DFT results

intermetallic Ca2CuZn3 (space group R-3m) was studied in HSEsol+SOC, where its V/N equals 19 Å3/atom.
Within MACE-MPA-0 (machine-learned potential), sodium copper phosphide (NaCu4P3) (space group R-3m) is found to have a V/N of 17 Å3/atom.
half-Heusler TiIrAs (4 GPa) was studied in HSE06, where its V/N equals 17 Å3/atom.
Within vdW-DF3-opt1, ScAlN2 (space group P4/mmm) (at 6 GPa) is found to have a V/N of 10 Å3/atom.
Measurements on unstrained YSi2 (P6/mmm) find a volume of 17.53 Å³/atom (diffraction). AlB2-type YSi2 ([0001] axis strained uniaxially by +0.8%) was studied in PET-MAD-S 1.6 (machine-learned potential), where its V/N equals 19 Å3/atom.
intermetallic SrHfPd2 (space group P4/mmm) was studied in PBEsol, where its V/N equals 21 Å3/atom.
Within BEEF-vdW, BaBe2P2 (space group P-3m1) is found to have a V/N of 19 Å3/atom.
ordered Mg0.25Cd0.75S0.75Se0.25 (space group P3m1) (+2.4% isotropic strain within the (0001) plane) was studied in WC, where its V/N equals 26 Å3/atom.
Y2Cu3Si (space group R-3m) was studied in LDA, where its V/N equals 16 Å3/atom.
Ta5Fe (space group P4/mmm) (-1.2% biaxial strain in the (100) plane) was studied in PET-OMat-S (machine-learned potential), where its V/N equals 17 Å3/atom.
intermetallic SrMgPdSn2 (space group F222) was studied in r2SCAN+rVV10, where its V/N equals 25 Å3/atom.
Bi3SbSe6 (space group Pm) was studied in PET-MAD-S 1.6+D3(BJ) (machine-learned potential), where its V/N equals 28 Å3/atom.